DFT results

Within DFT (PBE), the (11-20) facet of Sr2Ag2AsPb (space group P-6m2) (slab thickness = 9.4 Å) is found to have a surface energy of 0.61 J/m².
A (001) surface slab of NiSi (t ≈ 8 Å, outermost Si atoms replaced with Al) was studied in DFT (PBE), where its mean distance to the nearest neighbour equals 2.283 Å, its height between the outermost atoms equals 7.261 Å and its distance from a replaced site to the nearest atom of the rest of the film equals 2.339 Å.
Within DFT (PBEsol), the neutral H interstitial in WN (space group P63/mmc) (calculated in a cell of 36 atoms) is found to have a density of states within about 0.4 eV of the Fermi level of 0.399 states/eV per atom.
Within HSE06 hybrid DFT, the (010) facet of ordered Hf0.5Ti0.5O2 (space group P2/c) (slab thickness = 11.2 Å) is found to have an ionization potential of 8.75 eV.
A neutral vacant S site in a sheet of WS2 (36-atom supercell, S-rich conditions) was studied in DFT-LDA (remark: doubtful: it includes the strain energy of another functional's geometry), where its formation energy equals 3.45 eV.
A two-dimensional structure of BN (space group P-6m2) (layer number N = 1) was studied in r2SCAN meta-GGA (remark: doubtful: it includes the strain energy of another functional's geometry), where its formation energy equals -1.40 eV per atom.
Within HSE06@PBE, monoclinic GaAlO3 is found to have a calculated widest gap near the Fermi level of 4.764 eV and a calculated gap between filled and empty levels of 4.764 eV. In experiments on GaAlO3 (alloy, R-3c), the band gap is 6.45 eV (film, XPS energy-loss onset).
ordered Mg0.25Zn0.375Cd0.375O (space group Pm) was studied in DFT (PBEsol), where its formation energy equals -1.59 eV per atom.